Calculated properties

(001) Hf3ZrN surface in P2/m, no. 10 | r2SCAN+rVV10 | γ_surf: 2.4 J/m^2
(110) Cu3NbTe2Se2 surface in Cmm2, no. 35 | HSE06, as a correction to r2SCAN+rVV10 | HSE06 E_vac − E_VBM at the most stable surface: 4.71 eV | E_vac − E_C (HSE06): 3.16 eV
Co2Ni in I4/mmm, no. 139 | r2SCAN | bulk modulus: 213 GPa
Zr3N4 in Pnma, interstitial Li | r2SCAN | volume change on inserting one Li atom: 5.1 Å³ | change in the cell's net magnetic moment due to a single lithium interstitial: 0.00 Bohr magnetons
SrBi2O6 in P-31m, no. 162 | G0W0 with the Bethe-Salpeter equation (from r2SCAN) | lowest direct excitonic transition energy from G₀W₀ and the Bethe–Salpeter equation: 3.11 eV | computed excitonic binding energy entering the optical bandgap: 0.40 eV
(112) rubidium aluminate surface in I-42d, no. 122 | r2SCAN | γ_surf: 1.2 J/m^2
(0001) Bi3Sb surface in R3m, no. 160 | r2SCAN+D4 | γ_surf: 0.3 J/m^2
Th2Cu2In in Cmmm, no. 65 | r2SCAN | net magnetic moment μ: 0.0 μB per atom
NaTbP2S6 in P-1, no. 2 | r2SCAN, without spin-orbit coupling, over all directions | conduction-band effective mass: 1.14 mₑ
Ba2MnO3 in C2/c, no. 15 | r2SCAN+U | atomic volume: 18 Å³/atom; vs lab value: Ba2MnO3 (Cc): volume = 17.88 Å³/atom (diffraction)
AgSbS in Pnma, no. 62 | r2SCAN | bulk modulus: 46 GPa
monoclinic LiYO2 in P2_1/c, no. 14 | r2SCAN | atomic volume: 13 Å³/atom; vs lab value: volume = 12.87 Å³/atom (diffraction)
bcc tantalum | r2SCAN | computed band gap: 0.0 eV; vs lab value: band gap = 0 eV (a metal, no gap)
SrSn3O4 in P-62c, no. 190 | DD-r2SCANH with spin-orbit coupling | DD-r2SCANH minimum direct gap minus fundamental gap: 0.00 eV
ordered Zr0.5Ti0.5Si in Pmn2_1, no. 31 | r2SCAN | D_calc: 5.00 g/cm^3 | E_hull (compound itself excluded from the hull): 20 meV per atom | cohesion energy: 5.80 eV per atom | N(E_F): 0.24 per eV per atom
BaAg2GeS4 in I-42m, no. 121 | DD-RSH-CAM with spin-orbit coupling | computed band gap: 2.2 eV; vs lab value: band gap = 2.12 eV (tetragonal)
SrLaIn in P6_3/mmc, no. 194 | r2SCAN | net magnetic moment μ: 0.0 μB per atom
half-Heusler NbCoSb in F-43m, (110) surface | r2SCAN | work function: 4.3 eV
(0001) Sb3Te2 surface in R-3m, no. 166, slab: large | r2SCAN | adsorption energy E_ads of H at the r2SCAN level: 0.324 eV
Mo5B3 in I4/mcm, no. 140 | r2SCAN | elongation of the crystal's equilibrium form: 1 | degree of flatness of the equilibrium particle shape: 1.08 | area fraction of the dominant facet family in the Wulff shape: 41 % | weighted surface energy of the Wulff shape: 3.12 J/m^2 | formation energy of a 5 nm nanoparticle: -0.087 eV per atom | sphericity of the Wulff shape: 0.97
Ti3C2 in P-3m1, no spin | r2SCAN | heat of formation: -0.8 eV per atom
(20-21) SmIr3B2 surface in P6/mmm, no. 191 | r2SCAN | work function: 4.1 eV
NiGa7(BF4)8 in P1, no. 1 | r2SCAN | atomic volume: 15 Å³/atom
Dy4Ni3Ir in Pmm2, no. 25 | r2SCAN | D_calc: 10.54 g/cm^3 | E_hull (compound itself excluded from the hull): 25 meV per atom | N(E_F): 0.69 per eV per atom
(10-11) Sr17ScCu18P18 surface in P-3m1, no. 164 | r2SCAN | γ_surf: 1.0 J/m^2
HfZn in Pnma | r2SCAN | net magnetic moment μ: 0.0 μB per atom
K2AuP in Cmcm | r2SCAN+rVV10 | D_calc: 4.68 g/cm^3 | E_hull (compound itself excluded from the hull): -64 meV per atom | cohesion energy: 2.88 eV per atom
Ag24PdP7Te32 in P1 | r2SCAN+rVV10 | shear elastic modulus: 11 GPa | Young's modulus of elasticity: 30 GPa
La3ScO6 in P21/c | r2SCAN | weighted surface energy of the Wulff shape: 0.96 J/m^2 | area fraction of the dominant facet family in the Wulff shape: 31 % | degree of flatness of the equilibrium particle shape: 1.03 | elongation of the crystal's equilibrium form: 1.036 | sphericity of the Wulff shape: 0.93 | formation energy of a 5 nm nanoparticle: -3.552 eV per atom
RhIr3 in P-6m2, no. 187 | r2SCAN | bulk modulus: 351 GPa
Bi3SbTe6 in P2_1/m, no. 11, Al in an interstitial position (Al_i) | the study of a defect (r2SCAN+rVV10, against HSE06's band edges) | defect formation energy at mid-gap under the most favorable growth conditions: 0.31 eV | ΔE_f of the interstitial (E_F at mid-gap, μ of the pure element): -0.71 eV
(001) CaScSb surface in I4/mmm, no. 139 | the study of adsorption in BEEF-vdW (on RPBE's structures) | σ_BEEF-vdW(ΔE_ads(O)): 0.67 eV